Computed values

compound	space group	case	functional	remark	result	expt.
MgCd2S2Te	I-4m2, tetragonal	-	r2SCAN+rVV10	doubtful	reciprocal of the direction-averaged inverse hole effective mass 0.554 m0	-
Al2Co3V	P4/mmm, tetragonal	-	hybrid DFT (HSE06)	-	atomic volume 11.9 Å^3/atom	-
InBi2Te3SeCl	Cm, monoclinic	-	PBEsol+D3	-	theoretical VBM–CBM gap 0.45 eV	-
PtIrNiNb	Pmmm, orthorhombic	-	AM05	-	average DOS within approximately ±0.2 eV of the Fermi level 0.400 states/eV per atom; Fermi-surface average of vF 3.436 10⁵ m/s; Hill-averaged shear modulus GH 139.9 GPa; aggregate Young's modulus Y (VRH) 360.9 GPa; Poisson's ratio (Voigt–Reuss–Hill average) 0.290; polycrystalline longitudinal sound velocity 5.455 km/s	-
TiTe2	Fd-3m	-	DFT (LDA)	without LO-TO splitting	ω_max(Γ) 259 1/cm	-
Rb2LiYI6	Fm-3m	-	DFT-PBEsol	-	atomic volume 40.5 Å^3/atom	-
Li2KAs	Pmmn, orthorhombic	-	hybrid DFT (HSE06)	-	atomic volume 23.3 Å^3/atom	-
HfZrTa2Ge2	I4mm	+1% uniaxial strain along [110]	DFT (r2SCAN)	-	mean strain normal to the load axis -0.145 %	-
SrCu4P2	R-3m	-	rVV10	-	average DOS within approximately ±0.2 eV of the Fermi level 0.207 states/eV per atom	-
KCs2Br3	P-3m1, trigonal	-	MS0	-	average electron effective mass 0.41 m0	-
Al2BiLaO6	Imm2, orthorhombic	-	hybrid DFT (HSE06)	-	atomic volume 10.9 Å^3/atom	-
Ti5S2Se6Te2	P3m1, trigonal	-	DFT (LDA)	-	average DOS within approximately ±0.4 eV of the Fermi level 0.471 states/eV per atom	-
AlNbHf2	P4/mmm, tetragonal	-	MACE-MPA-0 (machine-learned potential)	-	frequency of the lowest Γ-point optical mode (negative values denote imaginary frequencies) 91.59 1/cm	-
YLaRb2Te4	P2/m, monoclinic	-	TASK	-	theoretical VBM–CBM gap 2.69 eV	-
Pt2ZrS2Te4	P3m1, trigonal	pressurized to 1.5 GPa	r2SCAN+rVV10	-	frequency of the lowest Γ-point optical mode (negative values denote imaginary frequencies) 30.18 1/cm	-
ScIn2AlN4	Cmmm	at 3 GPa	DFT-PBEsol	-	atomic volume 11.1 Å^3/atom	-
GaS	Pnnm, orthorhombic	+1% uniaxial deformation along [100]	hybrid DFT (HSE06)	-	theoretical VBM–CBM gap 2.59 eV	unstrained GaS (beta polytype, hexagonal, P63/mmc): band gap 2.53 eV (300 K, photomodulated reflectance)
MnMo2Ti	F-43m, cubic	-	hybrid DFT (HSE06)	-	theoretical VBM–CBM gap 0.00 eV	-
NbLuS4	I41/a, tetragonal	-	DFT-PBEsol	-	atomic volume 21.2 Å^3/atom	-
RhTi2	I4/mmm, tetragonal	-	DFT (r2SCAN)	-	a-axis lattice constant 3.050 Å; c-axis length 9.808 Å; mass density 7.232 g/cm³; average nearest-neighbor distance ⟨dNN⟩ 2.676 Å; smallest first-neighbour distance of rhodium 2.676 Å; maximum first-shell bond length around rhodium 2.676 Å	a = 3.078, c = 9.882 Å (MoSi2 type); RhTi2 (phase not stated): density 6.76 g/cm³
CoPd2Cs2S4	Fmmm, orthorhombic	-	DFT (r2SCAN)	-	net spin moment 0.11 μB/atom	-
AlFe4VSi2	R-3m, rhombohedral	-	hybrid DFT (HSE06)	-	E_form -0.12 eV/atom	-
ordered Si0.5Ge0.5	Pnnm, orthorhombic	-	PET-OMAD-S (machine-learned potential)	without LO-TO splitting	ω_max(Γ) 462 1/cm	Si0.5Ge0.5 (diamond-type random alloy, Fd-3m): highest zone-centre phonon 490 cm⁻¹ (film, 300 K, Raman scattering)
IrLu2MgO6	R-3, rhombohedral	using the MgLu2CoO6 cell parameters	PBEsol+SOC	-	net spin moment 0.03 μB/atom	-